Simulation summary

We ran DFT (PBE) on GaIn2N3 (P-3m1) (on the lattice of Sc2GaN3) and found that its theoretical band gap Eg is 0.67 eV.
We ran HSE06@PBE on caesium silver bismuth chloride double perovskite and found that its theoretical band gap Eg is 2.77 eV. In experiments on it, the band gap is 2.77 eV (cubic double perovskite, powder, optical absorption).
When B2 CaCd (Pm-3m) is calculated with rSCAN, the theoretical band gap Eg is 0.00 eV.
When HgCdS2 (P-4m2) is calculated with HSE06 hybrid DFT, the theoretical band gap Eg is 1.30 eV.
When InNaS2 (R-3m) is calculated with DFT-LDA, the theoretical band gap Eg is 1.65 eV. When it is measured, the band gap is 2.3 eV.
When dibarium germanate (I4/mmm) (on the lattice of Ba2SnO4) is calculated with HSE06@PBE, the theoretical band gap Eg is 3.50 eV.
When Al2InP3 (P3m1) is calculated with GW (G₀W₀@LDA), the theoretical band gap Eg is 1.90 eV.
When GaTi2C MAX phase is calculated with DFT (PBEsol), the theoretical band gap Eg is 0.00 eV.
We ran HSE06 hybrid DFT on AlVNAs (P3m1) and found that its theoretical band gap Eg is 0.00 eV.
We ran DFT-LDA on Mg2Ag2SbAs (P-4m2) and found that its theoretical band gap Eg is 0.00 eV.
When ZnKAs (P63/mmc) (+1.5% uniaxial strain along [0001]) is calculated with HSE06@PBE, the theoretical band gap Eg is 1.17 eV.
When KCsI2 (P4/mmm) is calculated with HSE06@PBE, the theoretical band gap Eg is 4.70 eV.
When WC-type ZrS (P-6m2) is calculated with DFT-LDA, the theoretical band gap Eg is 0.00 eV. Measurements on ZrS (NaCl type, Fm-3m) find a band gap of 0 eV (a metal, no gap).
We ran DFT-LDA on HgNa2O2 (I4/mmm) and found that its theoretical band gap Eg is 1.56 eV.
We ran DFT (PBEsol) on alpha-elemental tin (Fd-3m) (+4.5% biaxial strain in the (001) plane) and found that its theoretical band gap Eg is 0.00 eV. Experimentally, unstrained Sn (Fd-3m) has a band gap of 0 eV (at an unstated temperature).
We ran DFT (PBEsol) on AlGaScN3 (I4mm) (+4.5% shear strain between [110] and [001]) and found that its theoretical band gap Eg is 0.65 eV.